C6H12N2NiO6 (P21): theory against experiment

Volume. Calculations give 8.27 Å³/atom with r²SCAN+U+rVV10. Measurements give 8.67 Å³/atom (293 K, diffraction).